InGa3Se3S (P3m1), I substituting for Se (site 1 of 3), 1 in 12 / PBE+D3(BJ) / lattice constant a: 3.827 angstrom / length of lattice vector c: 15.94 angstrom / mean dopant–neighbour distance over the 3 closest atoms: 2.841 angstrom / volumetric strain based on volume per atom: 1.851 %
GaAl3PSb2As (Pm), Sn substituting for Sb (next to 4 Al), 1 in 8 / r²SCAN / lattice constant a: 6.843 angstrom / unit-cell parameter b: 4.092 angstrom / length of lattice vector c: 7.204 angstrom / mean dopant–neighbour distance over the 4 closest atoms: 2.636 angstrom / volumetric strain based on volume per atom: 0.030 %
LuH3O3 (P6_3) / GGA-PBEsol / lattice constant a: 6.150 angstrom / length of lattice vector c: 3.420 angstrom
IrPtO4 (P-42_1m), N incorporated on the O sublattice (next to 1 Ir and 2 Pt), 1 in 16 / GGA-PBE / lattice constant a: 4.573 angstrom / length of lattice vector c: 6.380 angstrom / mean dopant–neighbour distance over the 3 closest atoms: 1.947 angstrom / volumetric strain based on volume per atom: -0.129 %
FeBi2Se4 (R-3m) / rev-vdW-DF2 / lattice constant a: 4.023 angstrom / length of lattice vector c: 38.32 angstrom / ρ: 7.323 g cm⁻³ / mean nearest-neighbor separation: 2.770 angstrom / mean interlayer d-spacing: 12.77 angstrom
ZnAl6SnN8 (Pm) / GGA-PBE / lattice constant a: 5.167 angstrom / unit-cell parameter b: 6.373 angstrom / length of lattice vector c: 5.541 angstrom
Mg6S5Se (P3m1), As incorporated on the Se sublattice, 1 in 4 / GGA-PBEsol / lattice constant a: 4.019 angstrom / length of lattice vector c: 19.86 angstrom / mean dopant–neighbour distance over the 4 closest atoms: 2.576 angstrom / volumetric strain based on volume per atom: 0.152 %
RhCoAl2 (P4/mmm), Zn incorporated on the Co sublattice, 25% Zn / GGA-PBE / lattice constant a: 2.978 angstrom / length of lattice vector c: 5.866 angstrom / mean dopant–neighbour distance over the 8 closest atoms: 2.615 angstrom / volumetric strain based on volume per atom: 3.284 %
Sc2InN3 (P-3m1) / GGA-PBE / lattice constant a: 3.255 angstrom / length of lattice vector c: 7.870 angstrom / ρ: 5.675 g cm⁻³ / mean nearest-neighbor separation: 2.273 angstrom / mean interatomic distance between indium and its 6 nearest neighbouring atoms: 2.336 angstrom
AlBiO3 (R-3) / GGA-PBEsol / lattice constant a: 5.002 angstrom / length of lattice vector c: 19.97 angstrom / ρ: 6.537 g cm⁻³ / mean nearest-neighbor separation: 1.939 angstrom / closest atom–atom distance: 1.902 angstrom [expt.: AlBiO3 (perovskite, R3c): density = 8.201 g/cm³ (from unit-cell volume)]
ilmenite-type LiNbO3 (R-3) / GGA-PBE / lattice constant a: 5.242 angstrom / length of lattice vector c: 14.43 angstrom / ρ: 4.291 g cm⁻³ / mean nearest-neighbor separation: 1.947 angstrom / mean interatomic distance between lithium and its 6 nearest neighbouring atoms: 2.223 angstrom [expt.: a = 5.212, c = 14.356 Å (diffraction); LiNbO3 (trigonal, R3c): density = 4.64 g/cm³ (X-ray density)]
Ga3Al3N2P4 (Cm) / DFT-LDA / lattice constant a: 13.33 angstrom / unit-cell parameter b: 3.602 angstrom / length of lattice vector c: 8.617 angstrom / conventional unit-cell parameter β: 106.2 degrees
NiCu2 (I4/mmm) / GGA-PBEsol / lattice constant a: 2.499 angstrom / length of lattice vector c: 10.59 angstrom / ρ: 9.325 g cm⁻³ / mean nearest-neighbor separation: 2.481 angstrom / closest atom–atom distance: 2.481 angstrom
PdFe (R-3m), Mn incorporated on the Fe sublattice, 12.5% Mn / GGA-PBE / lattice constant a: 2.734 angstrom / length of lattice vector c: 13.04 angstrom / mean dopant–neighbour distance over the 12 closest atoms: 2.716 angstrom / volumetric strain based on volume per atom: 1.024 %
WMoVS6 (Cm) / r2SCAN+D3(BJ) / lattice constant a: 12.12 angstrom / unit-cell parameter b: 3.174 angstrom / length of lattice vector c: 9.468 angstrom / ρ: 5.526 g cm⁻³ / mean nearest-neighbor separation: 2.368 angstrom / conventional unit-cell parameter β: 120.4 degrees
Na2PdC2 (P-3m1), Ga incorporated on the C sublattice, under -2% of biaxial strain in the (0001) plane (on the ordered crystal's own axes), 1 in 12 / GGA-PBEsol / lattice constant a: 4.370 angstrom / length of lattice vector c: 5.228 angstrom / mean shortest interatomic distance from the doping site: 1.844 angstrom / volumetric strain based on volume per atom: -0.012 %